Computed values

- MoTi₆Nb (P4/mmm, #123): r2SCAN DOS within ~0.2 eV of EF 1.914 states/eV per atom
- ZnFe₄Ta (F-43m, #216): r2SCAN net magnetic moment μ 1.20 μB per atom
- ZnAg₂La (C2/c, #15): PET-OMat-S (machine-learned potential) enthalpy of formation -0.29 eV per atom
- TiCu₂BaS₄ (I222, #23), external pressure of 4.5 GPa: LDA computed smallest valence-to-conduction band gap at the same k-point 0.387 eV
- Mg2Hg2S3Te (Pmmm): rev-vdW-DF2 DOS within ~0.2 eV of EF 0.203 states/eV per atom
- Nb₄TaC₅ (R-3m, #166), external pressure of 6 GPa: PBEsol DOS within ~0.2 eV of EF 0.369 states/eV per atom
- C₃H₃BrN₂O₃ (P2₁/m, #11), (100) in-plane biaxial strain of -0.5%: rVV10 total energy per atom referenced to zero strain 0.070 meV/atom, average in-plane stress (tensile positive) -0.189 GPa
- D019 Fe3Ge (P63/mmc), -2.4% biaxial strain in the (0001) plane: MS2 mean atomic volume 11.3 Å3/atom [measured: unstrained Fe3Ge (P63/mmc): volume = 12.21 Å³/atom (diffraction)]
- Zn₄Ni₂ScY₅ (C2/m, #12), (001) in-plane biaxial strain of +1%: HSE12s mean atomic volume 21.5 Å3/atom
- Ba₂Mg₂PBiO (Cm, #8): r2SCAN computed smallest valence-to-conduction band gap at the same k-point 1.107 eV
- Fe7Ni (I4/mmm): LDA DOS within ~0.2 eV of EF 1.338 states/eV per atom, spin polarisation near the Fermi level -6.59 %, largest atomic spin magnetic moment 2.185 Bohr magnetons, magneto-crystalline anisotropy energy per atom (positive values indicate an easy axis) -0.010 meV/atom, E_MCA/V (easy axis positive) -0.160 MJ/m³, μ_orb of the most magnetic element 0.034 Bohr magnetons
- cubic antiperovskite Sr₃SiO: PBEsol softest optical mode frequency at q = 0 (negative if unstable) 69.92 cm-1
- Cu₃FeTi₄ (P4/mmm, #123): PBEsol enthalpy of formation -0.15 eV per atom
- Al₄GaCe₂Si (Amm2, #38): optB86b-vdW DOS within ~0.2 eV of EF 1.525 states/eV per atom
- GaInLa₂C₂O₂ (P3m1, #156): PBEsol enthalpy of formation -1.15 eV per atom
- BiAl₂IrO₈ (Cmmm, #65): SevenNet-l3i5 (machine-learned potential) (remark: without LO-TO splitting) highest-frequency Γ mode without LO–TO splitting 733 cm-1
- Ag₅PO₄Te (P4/nmm, #129): HSE06 lattice parameter a 7.077 Å, c 7.415 Å, mass density 6.814 g cm⁻³, average nearest-neighbor distance 2.037 Å
- W3MoO12 (Pmm2), -1% biaxial strain in the (010) plane: SevenNet-l3i5 (machine-learned potential) mean atomic volume 14.3 Å3/atom
- NiPd₃PtFe₅ (P4mm, #99), (100) in-plane biaxial strain of -0.5%: PBEsol net magnetic moment μ 1.62 μB per atom
- K2NaP (P63/mmc): BLYP+D3(BJ) incompressibility 22 GPa
- GaAl₂In₃N₅Sb (Cm, #8): HSE06 computed band gap 0.00 eV
- Cs₂U₂O₇ (cesium diuranate) (C2/m, #12), +2.25% biaxial (001) strain at constant perpendicular cell length: HSE06 computed smallest valence-to-conduction band gap at the same k-point 3.546 eV
- Al₉Ag₂Cu₄ (C2, #5): PET-MAD-S 1.6 (machine-learned potential) enthalpy of formation -0.06 eV per atom
- PtCo (P-3m1, #164): SCAN computed band gap 0.00 eV [measured: PtCo (phase not stated): band gap = 0 eV (metallic, no gap)]
- Pd₆TaSb (P4/mmm, #123): HSE12s softest optical mode frequency at q = 0 (negative if unstable) 76.55 cm-1
- HfPd2Cu (I4/mmm): PET-MAD-S 1.6 (machine-learned potential) elastic stiffness c44 75.87 GPa, VRH Poisson's ratio 0.322, speed of sound (longitudinal, polycrystalline) 4.426 km/s, polycrystalline transverse sound velocity 2.267 km/s, θD from elastic constants 305.9 K
- Mn2CoPd9 (P4/mmm): PBEsol mean atomic volume 14.1 Å3/atom
- LaFeO₃ (lanthanum ferrite) (R-3c, #167), spin-parallel state: HSE06 net magnetic moment μ 1.00 μB per atom [measured: LaFeO3 (orthorhombic perovskite, Pnma): saturation moment per atom = 0.0088 μB (single crystal, in a saturating field, weak ferromagnetic moment of canted antiferromagnet, bulk)]
- Al₅Ni₄Pt (P4/m, #83), (001) in-plane biaxial strain of -3%: SevenNet-l3i5 (machine-learned potential) mean atomic volume 12.6 Å3/atom
- Al₂Li₃PdZr₂ (P3m1, #156): HSE06 computed band gap 0.00 eV
- Al₂B₄As₃PSb₂ (Cm, #8), uniaxial [010] strain of +3%, laterally clamped: LDA computed band gap 0.39 eV
- CuCoRhW (F-43m, #216), in the NbRhCoCu lattice: PBEsol+DMFT largest local d moment surviving at long times in the paramagnet 0.553 Bohr magnetons, largest instantaneous d-shell magnetic moment 1.544 Bohr magnetons, effective mass enhancement 1.524